Computed values

rSCAN gives the (0001) face of hcp copper (14.9 Å thick film) (remark: doubtful: it includes the strain energy of another functional's geometry) a surface energy of 1.47 J/m^2. When Cu (Fm-3m) is measured, the mean surface energy is 1.7 J/m² (solid-vapor). DFT-HSE06 predicts that the (001) face of CdSbS₂Cl (space group Pnma, orthorhombic) (19.2 Å thick film) has a calculated lowest direct bandgap of 1.656 eV. DFT-r2SCAN predicts that intermetallic CoTi (space group Pm3̄m, cubic) (remark: doubtful: it includes the strain energy of another functional's geometry) has a ΔHf of -0.27 eV per atom. Measurements on it find a formation enthalpy of -0.428 eV/atom (298 K, direct synthesis calorimetry). DFT (LDA) predicts that Bi2GaAlSb4 (space group I-42m) has an electronic density of states near the Fermi level (within about 0.4 eV) of 0.393 states/eV per atom and an ω_max(Γ) of the simulation cell of 276.5 cm-1. DFT (LDA) gives the (010) face of ZrTaN₂ (zirconium tantalum nitride) (space group C2/m, monoclinic) (4.6 Å thick film) (remark: doubtful: it includes the strain energy of another functional's geometry) a surface energy of 2.96 J/m^2. PET-OMat-S (machine-learned potential) predicts that Cr substituting for Mn (Cr_Mn) in intermetallic Mg₃MnNi₂ (space group Fd3̄m, cubic) (1-in-4 replacement) has a substitution energy E_sub of 0.67 eV. HSEsol predicts that an ultrathin sheet of BiSbTe₃ (space group P2₁/m, monoclinic) (layer count 1) has a calculated E_gap of 1.22 eV. DFT-PBEsol gives the (111) face of fcc platinum (11.4 Å thick film) a calculated E_gap of 0.00 eV. Experiment gives bulk Pt (Fm-3m) a band gap of 0 eV (a metal, no gap). DFT-HSE06 gives the (110) face of zinc-blende cadmium telluride (9.4 Å thick film) a calculated lowest direct bandgap of 2.148 eV. Measurements on bulk CdTe (F-43m) find a band gap of 1.5 eV (bulk). DFT-PBEsol predicts that the neutral C interstitial (Cᵢ) in β-tin silicon (supercell size: 32 atoms) has a largest displacement of a host atom of 0.420 Å. DFT-PBE predicts that Sn substituting for In (Sn_In) in H₂InCrO₄ (space group Pm, monoclinic) (1-in-4 replacement) has an a of 4.531 Å, a unit-cell edge length b of 3.173 Å, a unit cell dimension c of 5.175 Å, an average distance from the dopant site to its 6 nearest neighbors of 2.239 Å and a relative variation of the volume per atom of 1.496 %. DFT-PBEsol gives Sb substituting for Ge (Sb_Ge) in ordered Ge₀.₂₅Si₀.₇₅ (space group Amm2, orthorhombic) (+0.75% (112̄0) epitaxial strain, dopant fraction 1/8) a substitution energy E_sub of 0.86 eV.